DFT results

Q: What does BEEF-vdW give for Heusler NbCo2Al (Fm-3m)?
A: The lowest optical phonon at the zone centre (negative if imaginary) is 212.6 cm⁻¹.

Q: What does r²SCAN give for Zn4S2SeTe (P3m1)?
A: The lowest optical phonon at the zone centre (negative if imaginary) is 39.88 cm⁻¹, the mean lattice thermal conductivity at 300 K is 10.14 W/(m K), the lattice thermal conductivity across the c axis at 300 K is 11.20 W/(m K), the lattice thermal conductivity along the c axis at 300 K is 8.032 W/(m K) and the mean lattice thermal conductivity at 300 K with a single isotope of each element is 10.57 W/(m K).

Task: estimate the GGA-PBEsol result for Li2MgCdBiSb (Pmm2) ([001]–[100] shear strain: +1.8%).
Answer: lowest optical phonon at the zone centre (negative if imaginary) 44.75 cm⁻¹

Task: estimate the r²SCAN result for KYS2 (R-3m) (under biaxial strain of +2% in the (11-20) plane, other dimensions fixed).
Answer: lowest optical phonon at the zone centre (negative if imaginary) 93.65 cm⁻¹, mean electronic relative permittivity 4.338 and long-wavelength refractive index (mean over directions) 2.083

Task: estimate the LDA result for Be3HgTe4 (P-43m) (under biaxial strain of +3% in the (110) plane, other dimensions fixed).
Answer: lowest optical phonon at the zone centre (negative if imaginary) 53.62 cm⁻¹

Task: estimate the rVV10 result for skippenite (Bi2Se2Te) (R-3m).
Answer: lowest optical phonon at the zone centre (negative if imaginary) 40.96 cm⁻¹

Task: estimate the HISS result for Pd3Ge (Pm-3m) (on the lattice of Pd3Sn).
Answer: lowest optical phonon at the zone centre (negative if imaginary) -79.33 cm⁻¹

Q: What does HSE give for L12 ZrPt3 (Pm-3m) (ε_biax = -1.5% in the (001) plane)?
A: The lowest optical phonon at the zone centre (negative if imaginary) is 110.3 cm⁻¹.

Task: estimate the GGA-PBEsol result for Sn2SiGe5 (Cm) (+2% biaxial strain in the (001) plane).
Answer: lowest optical phonon at the zone centre (negative if imaginary) 46.43 cm⁻¹

Q: What does r²SCAN give for Sc3CoAu2 (P4/mmm) (lattice parameters set to Sc3CoPd2 values)?
A: The lowest optical phonon at the zone centre (negative if imaginary) is 56.13 cm⁻¹.

Q: What does r²SCAN give for CaHfSb2 (R3m) (on the lattice of CaTiSb2)?
A: The lowest optical phonon at the zone centre (negative if imaginary) is 115.9 cm⁻¹.

Q: What does HSE06+D3(BJ) give for MgVI4 (R-3m) (uniaxially strained by +2.4% along [11-20])?
A: The lowest optical phonon at the zone centre (negative if imaginary) is 20.95 cm⁻¹.

Q: What does GGA-PBEsol give for Cd3Zn5S5Se3 (P3m1)?
A: The lowest optical phonon at the zone centre (negative if imaginary) is 23.56 cm⁻¹.

Q: What does GGA-PBEsol give for alpha-quartz SiO2 (P3221)?
A: The lowest optical phonon at the zone centre (negative if imaginary) is 121.4 cm⁻¹, the mean lattice thermal conductivity at 300 K is 5.223 W/(m K), the lattice thermal conductivity across the c axis at 300 K is 4.140 W/(m K), the lattice thermal conductivity along the c axis at 300 K is 7.388 W/(m K) and the mean lattice thermal conductivity at 300 K with a single isotope of each element is 5.233 W/(m K).
In experiments on it, the thermal conductivity is 7.6 W/(m K) (low-quartz, 298 K, average over crystal directions), the thermal conductivity is 6.2 W/(m K) (quartz, in the basal plane) and the thermal conductivity is 10.4 W/(m K) (along c, 300 K, TPRC recommended value from measurements).

Task: estimate the GGA-PBEsol result for Pb4HgSe2Te3 (R3m).
Answer: lowest optical phonon at the zone centre (negative if imaginary) 25.23 cm⁻¹

Task: estimate the r²SCAN result for Ga3AlN4 (I-42m).
Answer: lowest optical phonon at the zone centre (negative if imaginary) 209.4 cm⁻¹